DFT results

GeSiZr (Fdd2, No. 43) by PBE → volume 17.4 Å³/atom
ordered Y3Al0.5Ga0.5C (R-3m, No. 166), 2/2 superlattice by PBEsol → volume 22.4 Å³/atom
tetragonal rutile vanadium dioxide by PET-OMat-S (machine-learned potential) (remark: doubtful: it relaxed to a cell whose proportions differ from the given one's by over 8%) → volume 10.3 Å³/atom; vs expt.: volume 9.77 Å³/atom (diffraction)
Al3Li (I4/mmm, No. 139) by PBEsol → volume 16.2 Å³/atom